DFT results

formula	space group	case	experimental value	functional	result
hexagonal LaCl₃	-	under biaxial strain of -0.8% in the (0001) plane	unstrained LaCl3 (P63/m): band gap = 7.0 eV	PBE	calculated min. direct gap 4.035 eV
Ta2Nb3N5	Cm	-2% biaxial strain in the (001) plane	-	PBE	volume 10.6 Å³/atom
AlN	F4̄3m, cubic	+1.6% uniaxial deformation along [111]	-	MEAM (force field)	ΔE vs. the undeformed cell 2.153 meV atom⁻¹; uniaxial stress (tension positive) 4.197 GPa
NaScO₂	I4₁/amd, tetragonal	P = 1.5 GPa	-	SCAN	calculated electronic band gap 4.09 eV